compound; symmetry; system; theory; calculated VBM–CBM gap [eV]; expt.
monoclinic Mg2VBr6; No. 12; 2D slab, 2 layers thick; HSE06+D3(BJ); 4.20; -
tetragonal TaPdZn2 (110); No. 123; film 10.1 angstroms in thickness; WC; 0.00; -
hexagonal MgSn5 (10-10); No. 189; film 9.8 angstroms in thickness; HSE06; 0.00; -
Nb2Si2BiSb; P4mm; -; PBEsol+DMFT; 0.00; -
tetragonal BaPb2F5I (100); No. 129; film 12.0 angstroms in thickness; HSE06; 3.88; -
hexagonal CaMgAl (10-10); No. 189; film 13.5 angstroms in thickness; HSE06; 0.00; -
tetragonal Cd5SeTe4; No. 119; -; PBEsol+D3; 0.57; Cd5SeTe4 (alloy, F-43m): band gap 1.43 eV (photoluminescence)
tetragonal TiIr2Ga (100); No. 139; film 8.1 angstroms in thickness; optPBE-vdW; 0.00; -
monoclinic In5N2As2Sb (010); No. 8; film 8.0 angstroms in thickness; r2SCAN+rVV10; 0.79; -
orthorhombic Ir5Rh; No. 38; -; GGA-PBEsol; 0.00; -
rhombohedral Sc3Rh4Cu; No. 166; -; r2SCAN+SOC; 0.00; -
tetragonal zirconium titanate (100); No. 113; film 9.4 angstroms in thickness; rSCAN; 3.39; bulk ZrTiO4 (alloy, Pbcn): band gap 3.65 eV (diffuse reflectance at room temperature)